DFT results

| crystal | symmetry | system | theory | result | observed |
|---|---|---|---|---|---|
| Ba2PtNiZn6 | Fm-3m, cubic | - | PBEsol | formation energy from the elements -0.28 eV atom⁻¹ | - |
| C4H9NO4S | Pc, monoclinic | - | r2SCAN+D4 | atomic volume 9.3 A^3/atom | volume 9.66 Å³/atom (133 K, diffraction) |
| C4H12I4N2 | P-1 | at 3 GPa | G0W0+BSE | binding energy Eb of the lowest-energy direct exciton 0.927 eV; photon energy of the first optically allowed exciton resonance 2.895 eV; refractive index at λ = 589 nm from the Bethe–Salpeter equation 2.327 | - |
| NaInHfF6 | P312, trigonal | - | BLYP | atomic volume 19.8 A^3/atom | - |